Measurements on PbBr2 (Pnma) find an optical gap of 3.97 eV (8 K, polarized reflectance). When orthorhombic PbBr2 is calculated with HSE06, the theoretical band-gap energy is 4.0 eV. We ran r²SCAN+U on monoclinic NiO(OH) in P21/c, monoclinic and found that its cell volume per atom is 7 Å³ per atom. We ran r2SCAN on cubic Nb6IrSi in Pm-3, cubic and found that its cell volume per atom is 17 Å³ per atom. We ran r2SCAN on tetragonal SmPt2In7 in I4/mmm, tetragonal (remark: 4f levels left out) and found that its theoretical band-gap energy is 0.0 eV. We ran r²SCAN0 on tetragonal LiBePO4 in I-4, tetragonal and found that its cell volume per atom is 10 Å³ per atom. We ran r²SCAN+rVV10 on monoclinic AcHgN in C2/m, monoclinic and found that its magnetic moment is 0.0 μB/atom. We ran DD-r²SCANH with spin-orbit coupling on cubic FeSe2 in Pa-3, cubic and found that its DD-r²SCANH E_g(min. direct) − E_g(fundamental) is 0.00 eV. In the lab, Co2FeAl (alloy, Pm-3m) shows a formation enthalpy of -90 kJ/mol (298 K, high-temperature direct synthesis calorimetry). When tetragonal Co2FeAl in I4/mmm, tetragonal is calculated with r2SCAN, the E_form is -0.4 eV/atom.